Computed values

DFT (PBEsol) run on GaAlN2 (gallium aluminum nitride) (P3m1), biaxially strained by -1% in the (0001) plane finished: lowest optical phonon at the zone centre (negative if imaginary) = 178.7 cm⁻¹, mean electronic relative permittivity = 5.090, long-wavelength refractive index (mean over directions) = 2.256, birefringence (extraordinary less ordinary index) = 0.050; vs measured: Al0.5Ga0.5N (alloy, P63mc): electronic permittivity 4.4 (film, in the basal plane, infrared ellipsometry)
DFT (PBEsol) run on RuAl2 (I4/mmm) finished: lowest optical phonon at the zone centre (negative if imaginary) = 253.7 cm⁻¹
DFT (PBE) run on GaAlNSb (Pmm2) finished: lowest optical phonon at the zone centre (negative if imaginary) = 97.18 cm⁻¹
PET-OMat-S+D3(BJ) (machine-learned potential) run on InSbSe2Te, sheet, on the lattice of BiSbSe2Te finished: lowest optical phonon at the zone centre (negative if imaginary) = 25.95 cm⁻¹